r2SCAN+rVV10 gives NbNa$_3$Se$_4$ (space group Pmn2$_1$) a mean atomic volume of 29 A^3/atom.

DFT (r2SCAN) predicts that SnPdY (space group P6$_3$mc) has a mean atomic volume of 22 A^3/atom.

hybrid DFT (HSE06) predicts that Li2HfN2 (space group P-3m1) has a mean atomic volume of 10 A^3/atom.

r2SCAN+D3 predicts that NbLi$_2$KS$_4$ (space group I$\bar{4}$2m) has a mean atomic volume of 23 A^3/atom.

DFT (PBEsol) gives RhZr$_2$ (space group P6$_2$22) a mean atomic volume of 19 A^3/atom.

DFT (r2SCAN) predicts that PdTl (space group P63/mmc) has a mean atomic volume of 22 A^3/atom.

DFT (r2SCAN) gives AgKO (space group I4/mmm) a mean atomic volume of 22 A^3/atom. In experiments on it, the volume is 22.40 Å³/atom (diffraction).

r2SCAN+rVV10 gives Ca5MgP4 (space group Pm) a mean atomic volume of 25 A^3/atom.